A neutral V$_\text{Ga}$ center (site 3 of 3) in ordered In$_{0.5}$Ga$_{0.5}$P (Pm) (cell size N$_{atoms}$ = 24) was studied in PBEsol, where its average outward breathing displacement of the defect's nearest neighbours equals -0.185 Å and its largest displacement of a host atom equals 0.279 Å.
Within PBE, Co$_2$Pd (P$\bar{3}$m1) is found to have an average DOS within approximately ±0.2 eV of the Fermi level of 0.898 states/eV per atom, a Fermi-surface average of v$_F$ of 3.631 10⁵ m/s, an electron spin polarization in an energy window around E$_F$ of -62.64 % and a max. atomic spin moment m$_s$ of 1.803 Bohr magnetons.
the ordered Mg$_{0.5}$Zn$_{0.5}$O (11$\bar{2}$0) surface (R3m) (6.5 Å thick film) was studied in MACE-MPA-0 (machine-learned potential), where its E$_{surf}$ equals 1.15 J m-2.
Within r2SCAN, the (100) surface of WIrO4 (Cmmm) (6.5 Å film) is found to have an electron work function of 5.94 eV.
BeZn5O6 (P31m) was studied in LDA, where its electron band mass equals 0.20 m_e.
Within PBE, a Zr$_\text{Sc}$ center in ScGa$_2$AlN$_4$ (P3m1) (1 of 4 replaced) is found to have a calculated largest energy gap near the Fermi level of 2.269 eV and a calculated HOMO-LUMO gap of 0.000 eV.
Within PBEsol+D3(BJ), the ilmenite-type zinc metastannate (0001) surface (18.7 Å thick film) is found to have an ionization potential of 6.81 eV.
A P$_\text{S}$ center in NbSSe (R3m) (25% P doping) was studied in LDA, where its average DOS within approximately ±0.4 eV of the Fermi level equals 0.571 states/eV per atom.
Within PBE, the copper(II) oxide (101) surface (P4$_2$/mmc) (10.3 Å thick film) is found to have an average DOS within approximately ±0.2 eV of the Fermi level of 0.624 states/eV per atom.
Within PBEsol, a neutral V$_\text{Ni}$ center (6-fold site) in CaCu5-type lanthanum pentanickel (cell size N$_{atoms}$ = 36) is found to have an average DOS within approximately ±0.4 eV of the Fermi level of 1.089 states/eV per atom, an electron spin polarization in an energy window around E$_F$ of -27.16 %, a net μ$_{spin}$ per cell of 7.196 Bohr magnetons and a max. atomic spin moment m$_s$ of 0.316 Bohr magnetons.
As measured, HfO2 (P21/c) has a volume of 11.53 Å³/atom (diffraction). Within MACE-MPA-0 (machine-learned potential), hafnia (Pca2$_1$) is found to have a cell volume per atom of 11.2 Å³/atom.
Within PBE, a 2D slab of Mo$_3$Te$_5$Se (remark: doubtful: the cell and its end members may not have kept one structure) is found to have a mixing enthalpy ΔH$_{mix}$ with respect to MoTe$_2$ and MoSe$_2$ in the same 2D structure of 5.965 meV per atom.